According to a learned potential, on a structure that the potential relaxed and DFT didn't, monoclinic YTe3 (yttrium tritelluride) in P21, #4 has a MLIP-relaxed volume (no DFT relaxation) of 33.42 Å^3/atom, a MLIP formation energy (MLIP-relaxed structure, no DFT relaxation) of -0.931 eV/atom and a MLP-predicted formation energy with respect to competing phases for a structure relaxed by the MLP only, without DFT of 160 meV atom⁻¹.
According to RPBE, the (11-20) rhombohedral Ba3GeO4 surface in R3m, #160 has a DFT (RPBE) adsorption energy for O* of -0.64 eV.
At the r²SCAN level, monoclinic HfZrBr8 in P2, #3 shows a bulk modulus of 7 GPa.
At the r²SCAN level, the (131) monoclinic Li4ZnTeO6 surface in C2, #5 shows a specific surface energy of 1.01 J m-2.
According to HSE, rhombohedral Cs4Sr(SH)3(SeH)3 in R3c, #161 has a net magnetization of 0.00 μB per atom.
According to r²SCAN, CeSmN2 in R-3m has a bulk modulus of 142 GPa.
According to r2SCAN+rVV10, cubic K3BiO3 in I-43m, #217 has a ρ_calc of 4.18 g/cm³, an energy above the lowest-energy combination of other phases of -80 meV atom⁻¹ and a cohesive energy of 3.53 eV/atom.
According to r²SCAN, the (010) orthorhombic Tl2GaCl9 surface in C2221, #20 has an ionisation potential from a semi-local functional of 8.58 eV and an electron affinity Eea calculated with a semilocal XC functional of 7.06 eV.
At the r2SCAN+rVV10 level, hexagonal NaNbTe2 in P63/mmc, #194 shows a calculated direct gap Eg^dir of 0.99 eV.
At the r2SCAN+rVV10 level, tetragonal MgHgGeTe4 in I-4, #82 shows a formation energy per atom of -0.34 eV/atom.
At the r²SCAN level, low cristobalite (silica) shows a calculated VBM–CBM gap of 6.34 eV. In the lab, SiO2 (phase not stated) shows a band gap of 9.0 eV (300 K).
At the r²SCAN level, Sr2Zr3O8 in C2/m shows a cell volume per atom of 15.4 Å^3/atom.
According to r²SCAN, Ba9Sr2Si4O19 in I4mm has a formation energy per atom of -3.10 eV/atom.
At the r2SCANh level, CaAs in P-62m shows a cell volume per atom of 26.4 Å^3/atom. Experimentally, it has a volume of 26.39 Å³/atom (diffraction).
According to r²SCAN, the (100) monoclinic Sr5In4 surface in C2/m, #12 has a ΔE_ads of undissociated NH3 at the r²SCAN level of -0.73 eV.
At the r²SCAN level, orthorhombic ScPtAl in Imma, #74 shows a rigidity modulus of 80 GPa and an elastic modulus of 205 GPa.